Calculations on CrAsSe (Pca2_1) (spin-parallel state) with PBEsol yield a volume of 18.2 Å³ per atom. With DD-r2SCANH, we obtain for C6H10N2O4 (Ibam) a calculated band gap of 3.69 eV. With rMS-RPBEl, we obtain for InZr3Bi5 (P6/mmm) (remark: doubtful) a density of states within about 0.2 eV of the Fermi level of 0.654 states/eV per atom. Calculations on Nb3W5 (Im-3m) (-3.6% biaxial strain in the (001) plane) with HSE06 yield a density of states within about 0.2 eV of the Fermi level of 0.387 states/eV per atom, an energy relative to the unstrained cell of 64.88 meV/atom and a mean in-plane stress, positive in tension of -18.92 GPa. Calculations on MgTa4InC2 (P-6m2) with r²SCAN yield a formation energy of -0.43 eV per atom. Calculations on Ag8In2Sb (C2/m) with PBEsol yield a density of states within about 0.4 eV of the Fermi level of 0.268 states/eV per atom. With N12-SX, we obtain for AgNCO (Cmcm) (pressurized to 4 GPa) a calculated smallest direct gap of 2.966 eV. Calculations on Hf5C4N (Immm) with HISS yield a calculated band gap of 0.00 eV. With r²SCAN, we obtain for Ta5Mn4Co (P4/mmm) a formation energy of -0.15 eV per atom. With vdW-DF-C09, we obtain for InSb3S2Te4 (Pm) (-2% equibiaxial strain in (001)) a calculated smallest direct gap of 0.560 eV. With PBEsol, we obtain for In9SnBi2 (P4/mmm) (-0.5% biaxial strain in the (001) plane) a density of states within about 0.4 eV of the Fermi level of 0.498 states/eV per atom. Calculations on cubic Laves phase ZrCo2 (+1% equibiaxial strain in (001)) with MACE-MPA-0 (machine-learned potential) yield an energy relative to the unstrained cell of 1.423 meV/atom and a mean in-plane stress, positive in tension of 1.601 GPa. With r2SCAN+D3(BJ), we obtain for InSbS3 (P3m1) (using the InSbSe3 cell parameters) a mean electron effective mass of 0.31 electron masses. With SevenNet-l3i5 (machine-learned potential), we obtain for KSbF6 (R-3) a formation energy of -2.62 eV per atom. Calculations on CeCuHf2N4 (Cmcm) (+1.6% biaxial strain in the (001) plane) with r²SCAN yield a density of states within about 0.4 eV of the Fermi level of 0.340 states/eV per atom, a spin polarisation near the Fermi level of 75.86 %, a largest spin moment on one atom of 0.659 μB, an energy relative to the unstrained cell of 9.184 meV/atom and a mean in-plane stress, positive in tension of 7.304 GPa. Calculations on Pt2Au3 (R-3m) with PET-MAD-S 1.6 (machine-learned potential) yield a volume of 16.6 Å³ per atom. With PBEsol, we obtain for L10 NiFe (applied [001]–[110] shear of +6.75%) a density of states within about 0.2 eV of the Fermi level of 0.650 states/eV per atom, a mean Fermi velocity of 4.443 10⁵ m/s, a spin polarisation near the Fermi level of -31.11 %, a largest spin moment on one atom of 2.526 μB, an energy relative to the unstrained cell of 21.74 meV/atom and a shear stress of 9.677 GPa. Experiment gives unstrained Fe0.5Ni0.5 (alloy, Fm-3m) an ordered moment of 2.54 μB (single crystal, for Fe, 300 K, disordered, neutron scattering). With MGGAC, we obtain for C5H8N4O4 (Cc) (at 6 GPa) a hole mass (harmonic mean over directions) of 2.382 m_e. Calculations on Mg3Pt2Ga4 (C2/m) with r²SCAN yield a density of states within about 0.2 eV of the Fermi level of 0.251 states/eV per atom. Calculations on ordered HfVSi0.5Ge0.5 (Cmmm) with PBEsol yield a density of states within about 0.4 eV of the Fermi level of 0.566 states/eV per atom and an energy relative to the Cmcm order of -2.554 meV/atom. Calculations on CdCu7O8 (P3m1) (-0.5% equibiaxial strain in (0001)) with PBEsol yield a volume of 11.5 Å³ per atom. With GW (G₀W₀@r2SCAN), we obtain for Mg3BeZn2S6 (Cm) a calculated smallest direct gap of 4.821 eV. With HSE06, we obtain for W2AlC (P6_3/mmc) a formation energy of 0.03 eV per atom. With PBEsol, we obtain for ordered Sn0.25Ge0.75Te (Pmmm) a volume of 27.1 Å³ per atom. With HSE06, we obtain for Nb2GaC MAX phase (P6_3/mmc) (uniaxial strain ε = +1% along [0001]) a density of states within about 0.2 eV of the Fermi level of 0.331 states/eV per atom, an energy relative to the unstrained cell of 0.927 meV/atom and a uniaxial stress, positive in tension of 2.334 GPa. With HSE06+D3, we obtain for C12H12N2S2 (P-1) (pressurized to 3 GPa) a density of 1.659 g/cm³, a mean distance to the nearest neighbour of 1.186 Å and a mean distance from the S site to its first shell of neighbours of 1.744 Å. Calculations on ordered In0.4Ga0.6P (Imm2) with PBEsol yield a formation energy of -0.31 eV per atom. Calculations on SrAg2GeS2Se2 (P1) (-3% biaxial strain in the (010) plane) with PBEsol yield an energy relative to the unstrained cell of 7.240 meV/atom and a mean in-plane stress, positive in tension of -1.614 GPa. Calculations on ZnWO4 (C2) with PET-OMAD-S (machine-learned potential) yield a volume of 11.4 Å³ per atom. In experiments on ZnWO4 (P2/c), the volume is 11.03 Å³/atom (diffraction). Calculations on VPtSe3Te (Pm) with rev-vdW-DF2 yield a calculated band gap of 0.00 eV. Calculations on anti-K2NiF4-type Ca4Bi2O (uniaxial strain ε = +0.5% along [100]) with WC yield a calculated smallest direct gap of 1.105 eV. With LDA, we obtain for ReSn3S6Se2 (Pm) a density of states within about 0.4 eV of the Fermi level of 0.337 states/eV per atom, a spin polarisation near the Fermi level of 2.05 % and a largest spin moment on one atom of 0.360 μB.